SevenNet-0 (machine-learned potential) predicts that NaCl-type GdS (biaxially strained by -3% in the (112̄0) plane) has a volume of 21 Å³ per atom. MACE-MPA-0 (machine-learned potential) predicts that VAg₃ in Pm3̄m has a volume of 18 Å³ per atom. EAM (force field) gives WMo in Cmme a volume of 16 Å³ per atom. MACE-MPA-0 (machine-learned potential) predicts that linnaeite (Co₃S₄) has a volume of 14 Å³ per atom. As measured, it has a volume of 14.84 Å³/atom (diffraction). LDA predicts that Br₂Cl₃F₃ in Cm (biaxially strained by +0.75% in the (001) plane) (remark: doubtful: it relaxed to a cell whose proportions differ from the given one's by over 8%) has a volume of 20 Å³ per atom. r2SCAN+D3(BJ) predicts that TiRu₂Al in P4/mmm has a volume of 14 Å³ per atom. r2SCAN predicts that Ba₂ZrTiO₆ in Fm3̄m has a volume of 14 Å³ per atom. PBE gives GaAlSb₂ in P4̄m2 a volume of 30 Å³ per atom. GFN1-xTB (tight binding) predicts that WMoS₄ in P6̄m2 (uniaxially strained by -1% along [11̄00]) (remark: doubtful: it relaxed to a cell whose proportions differ from the given one's by over 8%) has a volume of 17 Å³ per atom. PET-OMAD-S (machine-learned potential) gives α-Ge₃N₄ (biaxially strained by -1.6% in the (0001) plane) a volume of 12 Å³ per atom. revPBE predicts that TiPdNi2Si4 in Pm (-3% biaxial strain in the (001) plane) has a volume of 14 Å³ per atom. MACE-MPA-0 (machine-learned potential) gives Pt4GeSi3 in Pm a volume of 16 Å³ per atom. PBE predicts that InGaAlN3 in P3m1 has a volume of 13 Å³ per atom. PET-OMat-S (machine-learned potential) predicts that LaAlTa2S8 in Cm (-2% biaxial strain in the (001) plane) has a volume of 24 Å³ per atom. SevenNet-0 (machine-learned potential) predicts that InSc₃O₆ in R3 has a volume of 12 Å³ per atom. LDA gives alpha-GaPO₄ in P3₁21 a volume of 12 Å³ per atom. In experiments on it, the volume is 12.74 Å³/atom (293 K, diffraction). PBEsol predicts that double perovskite Cs₂AgInBr₆ in Fm3̄m has a volume of 33 Å³ per atom. PBE predicts that Ba3GeO5 in I4/mcm (+1% biaxial strain in the (001) plane) has a volume of 18 Å³ per atom. PBE gives HfSi₂O₆ in C222 (under 8 GPa) a volume of 16 Å³ per atom. PBE+D3(BJ) predicts that Ta3WSe8 in Imm2 has a volume of 21 Å³ per atom. MACE-MPA-0 (machine-learned potential) gives PbAl₂ZrO₆ in P4/mmm a volume of 11 Å³ per atom. PBEsol gives MgZn₂O₃ in Cmc2₁ (biaxially strained by +3% in the (001) plane) a volume of 12 Å³ per atom. revPBE+D3(BJ) predicts that Ga₂TeSe in R3m (under 8 GPa) has a volume of 24 Å³ per atom. PBE gives bcc Fe in Im-3m (-2% biaxial strain in the (001) plane) a volume of 11 Å³ per atom. In experiments on unstrained Fe (Im-3m), the volume is 11.64 Å³/atom (10 K, diffraction).